Calculated properties

r2SCAN+rVV10 predicts that PbBi3S6 in Cmc21 has a calculated density of 6.64 g/cm^3, an energy above the lowest-energy combination of other phases of 139 meV per atom, an E_coh of 3.26 eV/atom and a Fermi-level density of states of 0.16 per eV per atom.
hybrid DFT (HSE06) gives pyrochlore terbium titanate a HSE06 bulk modulus of 209 GPa, a shear modulus (HSE06) of 113 GPa and a modulus of elasticity (HSE06) of 288 GPa. In the lab, it shows a bulk modulus of 206.3 GPa (single crystal, 300 K, resonant ultrasound spectroscopy).
r2SCAN+rVV10 gives 6H-RbMgCl3 in P63/mmc a ΔEf of -2.31 eV/atom.
DFT (r2SCAN) predicts that the (21-30) surface of calcium gold germanide Ca2Au6Ge3 in P-62m, hexagonal (remark: perhaps lowered by a distortion) has a surface energy γ of 0.78 J m⁻².
r2SCAN+rVV10 gives Ag3SiTe4 in I-42m, tetragonal an elongation of the Wulff polyhedron of 1, a flatness of the equilibrium crystal habit of 1.02, a percentage of total facet area from the dominant form in the equilibrium morphology of 32 %, a Wulff-averaged surface energy of 0.383 J m⁻², an E_form (5 nm NP) of 0.040 eV/atom and a sphericity Ψ of the equilibrium particle shape of 0.97.
r2SCAN+rVV10 predicts that the platinum selenide PtSe4 in P2_1/c, monoclinic has a ΔEf of -0.20 eV/atom.
hybrid DFT (HSE06) gives ZnInSiAs3 in Cm, monoclinic a calculated minimum direct band gap of 0.73 eV and a calculated band gap in the presence of spin-orbit coupling of 0.69 eV.
r2SCAN+rVV10 gives the (001) surface of K2HgO2 in I4/mmm a surface energy γ of 0.36 J m⁻².